crystal & space group & method & B [GPa] & experiment \\
\hline
rhombohedral BaGe(BO$_{3}$)$_{2}$ & R$\bar{3}$ & r2SCAN & 111 & - \\
BaSrCu & Pm & r²SCAN+rVV10 & 13.6 & - \\
Ti2NbMo2 & R-3m & r2SCAN & 176 & - \\
BaSrRhO4 & I4mm & r2SCAN & 128 & - \\
hexagonal calcium ruthenium boride CaRu$_{3}$B$_{2}$ & P6/mmm & r2SCAN & 204 & - \\
tetragonal gallium(III) sulfide (Ga$_{2}$S$_{3}$) & I4$_{1}$md & r²SCAN+rVV10 & 34.1 & Ga2S3 (Cc): bulk modulus = 49 GPa (powder, high-pressure X-ray diffraction data of Lai et al.) \\
Sc4TaIr5 & P4/mmm & r2SCAN & 183 & - \\
cubic indium aluminum arsenide InAl$_{3}$As$_{4}$ & P$\bar{4}$3m & r2SCAN & 71.1 & - \\